Calculated properties

Calculations on Bi2Se3 (Cm) with SCAN+rVV10 yield a volume of 29.2 Å³/atom. As measured, Bi2Se3 (R-3m) has a volume of 28.38 Å³/atom (diffraction).
With PET-OMat-S (machine-learned potential), we obtain for Sc2MnNiO6 (P21/c) (remark: not the ground state) a volume of 10.2 Å³/atom.
Calculations on HgMg2SeSTe (Cm) with PET-OMat-S (machine-learned potential) yield a volume of 28.8 Å³/atom.
With DFT-r2SCAN, we obtain for ZrCoSi (Pnma) a volume of 14.6 Å³/atom.
With PET-OMat-S (machine-learned potential), we obtain for Mn2ZnAl (P4/mmm) a volume of 13.3 Å³/atom.
Calculations on Zr2FePtSbAs (Cc) with DFT-PBEsol yield a volume of 18.8 Å³/atom.
With DFT-HSE06, we obtain for CaAg2SnS4 (I-42m) a volume of 26.0 Å³/atom.
With DFT-HSE06, we obtain for CaYO2Cl (C2/m) a volume of 19.0 Å³/atom.
Calculations on BeZn3Se4 (I-42m) with DFT-r2SCAN yield a volume of 21.2 Å³/atom.
With DFT-r2SCAN, we obtain for URhSn (P-62m) a volume of 21.3 Å³/atom.
With PET-MAD-S 1.6 (machine-learned potential), we obtain for V4MoIr5 (P4/mmm) a volume of 13.9 Å³/atom.
Calculations on SrAgTeF (P4/nmm) with DFT-PBEsol yield a volume of 21.8 Å³/atom.
Calculations on Rb2InBr5 (P4/mmm) with DFT-HSE06 yield a volume of 40.3 Å³/atom.
Calculations on La4Zn4Si3Ge (Imm2) with PET-OMAD-S (machine-learned potential) yield a volume of 21.8 Å³/atom.
With DFT-PBEsol, we obtain for Ir2Si (Pnma) a volume of 13.3 Å³/atom.
With DFT-r2SCAN, we obtain for Pd5Te (C2/m) a volume of 16.2 Å³/atom.